| Formula | Symmetry | experiment | Functional | Result |
|---|---|---|---|---|
| SnVO(PO4) | P-1 | - | r²SCAN+U | calculated lowest direct bandgap 1.17 eV |
| palladium(II) chloride (PdCl2) | P2_1/c | - | DFT-HSE06 | calculated lowest direct bandgap 1.96 eV |
| lutetium hafnium tantalum oxide (LuHf2TaO8) | P1 | - | DFT-HSE06 | calculated lowest direct bandgap 5.12 eV |
| PtZrSe2S2 | R-3m | - | r²SCAN+rVV10 | calculated lowest direct bandgap 1.14 eV |
| Ni3Fe2Te2O12 | R3 | - | DFT-r2SCAN | calculated lowest direct bandgap 1.06 eV |
| cesium rubidium bismuth fluoride (CsRb2BiF6) | R3 | - | DFT-HSE06 | calculated lowest direct bandgap 6.27 eV |
| silver yttrium sulfide (AgYS2) | R-3m | - | DFT-HSE06 | calculated lowest direct bandgap 3.32 eV |
| NaAs2F7 | Pnnm | - | DFT-HSE06 | calculated lowest direct bandgap 6.65 eV |
| silver gold sulfide (AgAuS) | C2/m | - | DFT-HSE06 | calculated lowest direct bandgap 1.67 eV; calculated E_gap with SO coupling 1.55 eV |
| silver zinc oxide (Ag2ZnO2) | P4_12_12 | - | DFT-HSE06 | calculated lowest direct bandgap 1.31 eV |
| calcium titanium nitride (CaTiN2) | Pmmn | - | DFT-HSE06 | calculated lowest direct bandgap 1.80 eV |
| Bi2Se2S | Pnma | - | DFT-HSE06 | calculated lowest direct bandgap 1.65 eV |
| K2NiF4-type cesium tetrachlorocadmate | I4/mmm | - | HSEsol | calculated lowest direct bandgap 5.05 eV; calculated density 3.77 g/cm³; decomposition energy (negative if stable) -6 meV per atom |
| TeCl | C2/m | - | DFT-HSE06 | calculated lowest direct bandgap 1.64 eV |
| manganese sulfide (MnS) | P4/nmm | - | r²SCAN+rVV10 | calculated lowest direct bandgap 2.19 eV |
| CoFe3O6 | P-1 | - | DFT-HSE06 | calculated lowest direct bandgap 2.57 eV; calculated density 4.91 g/cm³; decomposition energy (negative if stable) 51 meV per atom |
| sodium cadmium aluminum sulfide (NaCd2AlS4) | I-4 | - | HSEsol | calculated lowest direct bandgap 3.09 eV; calculated density 3.56 g/cm³; decomposition energy (negative if stable) 37 meV per atom |
| NbTeBr3 | P-1 | - | DFT-HSE06 | calculated lowest direct bandgap 1.91 eV |
| lithium lanthanum tantalum oxide (LiLaTa2O7) | I-4m2 | - | DFT-HSE06 | calculated lowest direct bandgap 4.12 eV; calculated density 6.91 g/cm³; decomposition energy (negative if stable) 68 meV per atom |
| double perovskite Ca2FeSbO6 | - | - | DFT-r2SCAN | calculated lowest direct bandgap 1.81 eV |
| BaCo2O3(CO3) | P-3 | - | r²SCAN+U | calculated lowest direct bandgap 1.91 eV |
| potassium indium phosphide (KInP2) | C222_1 | - | DFT-HSE06 | calculated lowest direct bandgap 2.25 eV |
| K2PdBr3F3 | R3m | - | r²SCAN+rVV10 | calculated lowest direct bandgap 1.62 eV |
| lithium silver fluoride (LiAgF4) | C2/m | - | DFT-r2SCAN | calculated lowest direct bandgap 1.61 eV |
| strontium cadmium phosphide (SrCd2P2) | P-3m1 | band gap 1.29 eV (a direct gap, at 298 K, by photoluminescence, on a powder) | HSEsol | calculated lowest direct bandgap 1.51 eV; calculated density 5.36 g/cm³; decomposition energy (negative if stable) -92 meV per atom |
| Cu4SiAs2P6 | C2/c | - | DFT-HSE06 | calculated lowest direct bandgap 1.80 eV; calculated density 4.55 g/cm³; decomposition energy (negative if stable) 26 meV per atom |
| sodium tetrafluoroaurate (NaAuF4) | P4_2/m | - | DFT-HSE06 | calculated lowest direct bandgap 4.91 eV |
| lithium magnesium phosphide (LiMgP) | P4_2/mmc | - | r²SCANh | calculated lowest direct bandgap 2.28 eV; calculated density 1.93 g/cm³ |
| CsNiO2 | C2/c | - | DFT-r2SCAN | calculated lowest direct bandgap 0.72 eV |
| Na2ZnSnSe4 | I-4 | - | r²SCAN+rVV10 | calculated lowest direct bandgap 1.85 eV |
| KMnO2 | Pmmn | - | r²SCAN+U+rVV10 | calculated lowest direct bandgap 2.51 eV |
| Tl3BrF2 | P21/m | - | HSEsol | calculated lowest direct bandgap 3.76 eV; calculated density 7.58 g/cm³; decomposition energy (negative if stable) 10 meV per atom |